Simulation summary

compound & space group & case & theory & remark & result & measured \\
\hline
Ta2Zn3Al14Ge & I4/mmm & - & r2SCAN meta-GGA & - & hyperbolic bandwidth 0.00 eV; CIELAB chroma 2; L* 88; CIELAB a* 0.00; yellowness (b*) 2; smallest principal plasma frequency ħω_p 1.26 eV & - \\
Na2BeF4 & Ama2 & element: Na & a learned potential, harmonic, on a structure that the potential relaxed and DFT didn't & - & lowest Γ-point optical phonon frequency from a machine-learned potential (negative if imaginary) 53 1/cm; ω_max(Γ) (MLIP, no LO-TO splitting) 905 1/cm; lowest phonon frequency at cell-doubling wavevectors from a machine-learning potential (negative if imaginary) 12 1/cm; most negative phonon frequency (MLIP, 0 if no imaginary modes) 0 1/cm; MLIP maximum phonon frequency 941 1/cm; average phonon frequency from a machine-learning interatomic potential 330 1/cm & - \\
LaI2 & I4/mmm & - & rev-vdW-DF2 & - & mean atomic volume 35.6 Å^3/atom & volume = 35.81 Å³/atom (diffraction) \\
SrCN2 & Pnnm & - & r²SCANh & - & calculated direct gap E_g^dir 5.13 eV; calculated electronic band gap E_g with SOC included 4.48 eV; density 3.15 g/cm³; signed distance to the hull of all other phases (positive above) -418 meV/atom & - \\
Nb2SiTe4 & P21/c & temperature: 300 & r²SCAN+rVV10 & - & largest principal value of the lattice thermal conductivity tensor at 300 K from r²SCAN with van der Waals interactions 18.1 W/(m K); isotope-pure κ_ph at T = 300 K, averaged over directions (BTE, r2SCAN) 12.58 W/(m K); Γ_4ph/Γ_total of heat-carrying phonons at 300 K (r2SCAN, BTE) 3.0 %; phonon mean free path at 50% cumulative lattice thermal conductivity at 300 K (BTE, r2SCAN) 110.4 nm; phononic thermal conductivity κ_ph parallel to the crystallographic a axis at 300 K from the BTE at the r2SCAN level 2.70 W/(m K); lattice thermal conductivity along the b axis at 300 K (BTE, r2SCAN) 17.28 W/(m K) & - \\
Ag2ZnSiO4 & C2221 & - & r2SCAN meta-GGA & - & mean atomic volume 13.2 Å^3/atom & Ag2ZnSiO4 (Pc): volume = 12.98 Å³/atom (diffraction) \\
sodium tantalum oxide (NaTaO3) & R-3c & wavelength: 193 & HSE06 with independent particles, at long wavelengths & - & static refractive index (HSE06, independent-particle approximation) 2.01; HSE06 independent-particle birefringence in the long-wavelength limit 0.003 & - \\
ordered In0.8Ga0.2 & I4/m & - & r²SCAN+rVV10 & - & density 7.27 g/cm³; cohesive energy of the solid 2.67 eV per atom; DOS(E_F) 0.39 per eV per atom & - \\
Mg2CdAs2 & Fdd2 & - & r²SCAN+rVV10 & - & magnetic moment 0.00 μ_B/atom & - \\
Sr2HfO4 & Pbca & - & r2SCAN meta-GGA & - & formation enthalpy -3.45 eV per atom & - \\
LiAgIn2Te4 & Pc & - & r2SCAN meta-GGA & - & calculated band-gap energy 1.30 eV & - \\
marcasite-type RuTe2 & Pnnm & temperature: 900, bands: hse06, carriers: electrons, doping: 19 & strained cells' stresses (r²SCAN) & - & longitudinal modulus used as AMSET input 216 GPa & - \\
Y3InN4 & I4/mmm & - & r²SCAN, without spin-orbit coupling, at 300 K & - & electron density-of-states effective mass 0.55 mₑ; DOS effective mass m_d* for holes 1.51 mₑ & - \\
potassium tetrasilicate (K2Si4O9) & C2/m & - & r2SCAN meta-GGA & - & magnetic moment 0.00 μ_B/atom & - \\
Bi2Te & P-3m1 & - & r²SCAN+rVV10 & - & mean atomic volume 35.0 Å^3/atom & - \\
Zn4B6O13 & I-43m & (110) surface & GGA-PBEsol & may be polar & surface energy per unit area 1.58 J/m² & - \\